Computed values

Formula	Space group	Case	Method	Remark	Result	experimental value
Al4As3P	P-43m	neutral H interstitial, 32-atom cell	GGA-PBEsol	doubtful: the moment doesn't fit the electron count, so bands are partly filled on this k-mesh	theoretical largest eigenvalue gap in the neighborhood of the Fermi level 1.207 eV; theoretical E_LUMO − E_HOMO 0.000 eV	-
dicalcium cuprate	-	(001)-oriented film, with a thickness of about 12 Å	PBE+D3(BJ)	doubtful	density of electronic states g(E) within roughly 0.2 eV on either side of the Fermi level 0.115 states/eV per atom	-
(11-20) Al₄N₃P surface	P3m1	4.9 Å thick film	PET-MAD-S 1.6 (machine-learned potential)	-	surface energy 1.43 J/m^2	-
Zr₂CSn MAX phase	-	B_C center, 1/8 substitution	GGA-PBEsol	doubtful: it includes the strain energy of another functional's geometry	substitutional energy 0.75 eV	-
manganese monophosphide	-	(100)-oriented film, with a thickness of about 8 Å	DFT-LDA	-	magnetic moment 0.93 μB per atom	-
hafnium zirconate	P2₁/m	-	GGA-PBE	-	unit cell dimension a 6.376 Å; b-axis lattice constant 3.606 Å; c 6.380 Å; ρ_calc 8.103 g/cm3; avg. NN distance r_NN 2.066 Å; conventional-cell β 111.2 deg	-
copper	-	-	LAK	-	density of electronic states g(E) within roughly 0.4 eV on either side of the Fermi level 0.310 states/eV per atom; direction-averaged Drude plasma frequency 9.316 eV; ⟨ρλ⟩ (orientational average) 6.602 10⁻¹⁶ Ω m²	plasma energy = 9.3 eV (optical constants)
LaPd₂Sb₂	P4/nmm	-	rSCAN	-	density of electronic states g(E) within roughly 0.4 eV on either side of the Fermi level 0.374 states/eV per atom	-
ZnInGaTe4	C2	-	PBEsol+D3(BJ)	doubtful: it includes the strain energy of another functional's geometry	mixing energy relative to ZnIn₂Te₄ and ZnGa₂Te₄ in the I-4 structure 0.402 meV per atom	-
Ga₄P₃As	Amm2	-	GGA-PBEsol	-	theoretical bandgap energy 1.25 eV	GaP0.75As0.25 (alloy, F-43m): band gap = 2.12 eV (300 K, indirect, single-crystal epitaxial film, optical measurement)
ZnCl2	P42/nmc	sheet, 2 layers	PBE+D3(BJ)	-	avg. NN distance r_NN 2.289 Å; out-of-plane distance between the outermost atoms 8.233 Å; mean interlayer d-spacing 5.459 Å	-
InGaAsBi	R3m	Zn_In center, 1/7 substitution	PBE+D3	-	theoretical E_LUMO − E_HOMO 0.000 eV	-
(110) fluorite-type Al₂Cu surface	-	10.2 Å thick film	PBE+D3	doubtful	density of electronic states g(E) within roughly 0.2 eV on either side of the Fermi level 0.316 states/eV per atom	-
GeSb₂SeTe₃	R3m	-	r2SCAN+rVV10	-	theoretical bandgap energy 0.36 eV	-
(110) AlInGaPSb₂ surface	C222₁	17.2 Å thick film	PET-OMAD-S (machine-learned potential)	-	surface energy 0.62 J/m^2	-
MgY	P-6m2	neutral Mg-on-Y antisite (next to 12 Y), 24-atom cell, Mg-rich	r²SCAN	-	defect formation energy -0.07 eV	-
cubic sodium tetrathioantimonate	-	-	HSE06@PBE	-	theoretical bandgap energy 3.06 eV	-
c-boron monophosphide	-	-	GGA-PBEsol	-	V/N 11.6 Å3/atom	volume = 11.77 Å³/atom (diffraction)
Hf₄WC₅	R-3m	V_C× center (site 2 of 3), supercell size: 30 atoms	r²SCAN	-	density of electronic states g(E) within roughly 0.4 eV on either side of the Fermi level 0.236 states/eV per atom	-
(101) RhPb₂ surface	I4/mcm	4.4 Å thick film	GGA-PBE	-	work function Φ 4.06 eV	-
HfTiSi4	F222	(110) surface, 6.3 Å film	GGA-PBEsol	-	E_vac − E_VBM 4.08 eV	-
(010) Ni₂GeSi surface	Pmc2₁	11.3 Å thick film	GGA-PBEsol	-	surface energy 2.26 J/m^2	-
Ga6AsP4N	P1	-	PET-MAD-S 1.6 (machine-learned potential)	-	formation energy from the elements -0.43 eV per atom	-
2H-WSSe	-	-	r2SCAN+D3(BJ)	-	unit cell dimension a 3.233 Å; c 12.71 Å; ρ_calc 8.513 g/cm3; avg. NN distance r_NN 2.449 Å; mean interlayer d-spacing 6.356 Å	-